## zirconium pentatelluride (ZrTe5) (Cmcm)
PBE+D3(BJ) results
lattice parameter a: 3.976 angstrom
lattice parameter b: 14.32 angstrom
unit-cell parameter c: 13.53 angstrom
ρ_calc: 6.288 g/cm3
average nearest-neighbor distance ⟨dNN⟩: 2.899 angstrom
average interlayer spacing: 7.159 angstrom
experiment: a = 3.98, b = 14.5, c = 13.72 Å (orthorhombic Cmcm, earlier experimental structure determination, on the paper's own axes), density = 6.102 g/cm³ (X-ray lattice constants)

## TiB (Pnma), (001) surface, 9.0 Å film
rev-vdW-DF2 results
remark: doubtful: it includes the strain energy of another functional's geometry
surface energy: 3.4 J m-2

## ordered Hf1.5Ti0.5MoN3 (P-62m)
LDA results
ΔEf: -1.6 eV per atom

## AuBe5-type Cu5Zr, neutral Cu vacancy (V_Cu) (16-fold site), periodic cell with 24 atoms
GGA-PBEsol results
avg. 1NN radial relaxation around the defect (+ outward, − inward): 0.004 angstrom
maximum change in position of a host atom: 0.026 angstrom